First-principles data

Task: estimate the hybrid DFT (HSE06) result for CsICl6 (space group R-3).
Answer: mean atomic volume 34.0 Å3/atom

Task: estimate the EAM (force field) result for tetragonal Ni₃Pd₄Mo (space group I4/mmm) (at a pressure of 6 GPa).
Answer: mean atomic volume 13.4 Å3/atom

Q: What does DFT (PBEsol) give for monoclinic GaAlNa₂Te₄ (space group Pc)?
A: The mean atomic volume is 33.0 Å3/atom.

Q: What does DFT (PBEsol) give for Zr2IrRu3 (space group R-3m) (+0.75% biaxial strain in the (0001) plane)?
A: The mean atomic volume is 16.3 Å3/atom.

Q: What does EAM (force field) give for tetragonal PtCo₂Mo (space group I4/mmm) (at a pressure of 5 GPa) (remark: doubtful)?
A: The mean atomic volume is 12.8 Å3/atom.

Task: estimate the rev-vdW-DF2 result for BiPOS2 (space group P4/nmm) (at 3 GPa).
Answer: mean atomic volume 17.5 Å3/atom

Task: estimate the DFT (PBEsol) result for monoclinic Al₃GaTlO₈ (space group Cm).
Answer: mean atomic volume 10.6 Å3/atom

Q: What does DFT (LDA) give for trigonal Sc₄Sb₂AsP (space group P3̄m1)?
A: The mean atomic volume is 21.1 Å3/atom.

Q: What does DFT (r2SCAN) give for Sc6Si2BC (space group C2/m)?
A: The mean atomic volume is 18.1 Å3/atom.

Task: estimate the rev-vdW-DF2 result for pyrite-type MgSe₂.
Answer: mean atomic volume 22.5 Å3/atom

Task: estimate the BEEF-vdW result for Rh4AuIn3 (space group P4/mmm).
Answer: mean atomic volume 17.0 Å3/atom

Q: What does hybrid DFT (HSE06) give for rhombohedral Pd₃Pt₂Co (space group R32)?
A: The mean atomic volume is 14.7 Å3/atom.

Task: estimate the MACE-MPA-0 (machine-learned potential) result for orthorhombic Ti₂CaBaO₆ (space group Amm2) (+1.5% biaxial strain parallel to (010)).
Answer: mean atomic volume 13.0 Å3/atom

Q: What does DFT (PBEsol) give for MgIrSn2 (space group Cmcm)?
A: The mean atomic volume is 20.2 Å3/atom.

Q: What does rev-vdW-DF2 give for rhombohedral AgSb₂Te₄ (space group R3̄m)?
A: The mean atomic volume is 29.8 Å3/atom.

Task: estimate the r2SCAN+D3(BJ) result for monoclinic V₂PtS₆ (space group C2/m).
Answer: mean atomic volume 17.4 Å3/atom

Q: What does DFT (r2SCAN) give for tetragonal Al₃Ni₄W (space group I4/mmm) (-1% uniaxial deformation along [001])?
A: The mean atomic volume is 12.3 Å3/atom.

Q: What does DFT (r2SCAN) give for orthorhombic HfCdMgO₄ (space group Imma)?
A: The mean atomic volume is 12.8 Å3/atom.

Q: What does DFT (PBEsol) give for triclinic AuAl₃O₆ (space group P1̄)?
A: The mean atomic volume is 10.1 Å3/atom.

Q: What does BEEF-vdW give for rhombohedral RhPbF₆ (space group R3̄m)?
A: The mean atomic volume is 14.6 Å3/atom.

Q: What does MACE-MPA-0 (machine-learned potential) give for tetragonal AlRu₂Nb (space group P4/mmm) (-1% biaxial strain parallel to (100))?
A: The mean atomic volume is 14.8 Å3/atom.
As measured, unstrained AlRu2Nb (Fm-3m) has a volume of 14.43 Å³/atom (diffraction).

Q: What does OFR2 give for rock-salt cadmium selenide (+1.5% uniaxial deformation along [001])?
A: The mean atomic volume is 22.6 Å3/atom.
In experiments on unstrained CdSe (P63mc), the volume is 28.05 Å³/atom (diffraction).

Task: estimate the HSE06+D3 result for monoclinic C₇H₅P (space group Pc) (at a pressure of 1.5 GPa).
Answer: mean atomic volume 10.8 Å3/atom

Q: What does r2SCAN-L give for hexagonal VNb₂C (space group P6₃/mmc)?
A: The mean atomic volume is 14.5 Å3/atom.

Task: estimate the HSE06+D3(BJ) result for monoclinic C₁₄H₈Te₂ (space group P2₁/c).
Answer: mean atomic volume 12.6 Å3/atom

Q: What does HSE06+D3 give for AsS2 (space group C2/m) (-1% uniaxial strain along [010])?
A: The mean atomic volume is 23.3 Å3/atom.

Task: estimate the DFT (r2SCAN) result for monoclinic RuV₁₀ (space group C2/m) (+2% biaxial strain parallel to (001)).
Answer: mean atomic volume 13.3 Å3/atom

Q: What does r2SCAN+D3(BJ) give for monoclinic ZrTeSe₄ (space group C2/m) (-3% biaxial strain parallel to (100))?
A: The mean atomic volume is 25.7 Å3/atom.

Task: estimate the DFT (PBEsol) result for rhombohedral Ga₂Al₂BP₅ (space group R3m) (R3m-type order, 29% pairs of dissimilar atoms).
Answer: mean atomic volume 18.5 Å3/atom

Q: What does HSE06+D3 give for monoclinic C₁₀H₂Br₂O₂S₂ (space group C2/c)?
A: The mean atomic volume is 15.6 Å3/atom.
Experimentally, it has a volume of 14.72 Å³/atom (100 K, diffraction).

Q: What does DFT (PBEsol) give for In2Ga3N5 (space group R3m) (+1% uniaxial strain along [11-20])?
A: The mean atomic volume is 13.0 Å3/atom.

Task: estimate the DFT (LDA) result for CoNi3 (space group I4/mmm).
Answer: mean atomic volume 10.0 Å3/atom